Simulation summary

Calculations on ordered GaTe$_{0.5}$Se$_{0.5}$ (space group P$\bar{6}$m2) with r²SCAN+rVV10 yield an electron effective mass m* of 0.10 m_0.
With SevenNet-0 (machine-learned potential), we obtain for InGaAl2O6 (space group Cm) (-3% biaxial strain in the (010) plane, other dimensions held) a strain energy of 22.94 meV/atom and a ⟨σ$_∥$⟩ (tension positive) of -11.50 GPa.
Calculations on Ti$_2$CN (space group P4/mmm) (uniaxial [100] strain of +1.6%) with revPBE yield an average DOS within approximately ±0.2 eV of the Fermi level of 0.331 states/eV per atom, an average Fermi velocity of 5.814 10⁵ m/s, a strain energy of 3.575 meV/atom and an applied uniaxial stress (σ > 0 for tension) of 6.971 GPa.
Calculations on B2 cobalt aluminide with EAM (force field) yield a longitudinal wave speed c$_L$ in a polycrystal of 5.613 km s⁻¹, a transverse sound velocity v$_t$ of the polycrystalline aggregate of 2.358 km s⁻¹ and a θ$_D$ from the mean sound velocity of 337.0 K. In the lab, it shows a Debye temperature of 630 K (calorimetric, adiabatic low-temperature calorimetry).
With DFT (PBE), we obtain for gallium niobate (GaNbO$_4$) (space group I$\bar{4}$m2) a directionally averaged hole effective mass (harmonic mean) of 1.311 m_0.
Calculations on Mo$_3$HfN$_4$ (space group P$\bar{3}$m1) with DFT (PBEsol) yield an average DOS within approximately ±0.2 eV of the Fermi level of 0.362 states/eV per atom.
With MS2, we obtain for cubic barium stannate (space group Pm$\bar{3}$m) a mean atomic volume of 14.1 A^3/atom. Measurements on it find a volume of 13.87 Å³/atom (diffraction).
Calculations on MoNbS$_4$ (space group Pm) with LAK yield an average DOS within approximately ±0.2 eV of the Fermi level of 0.422 states/eV per atom.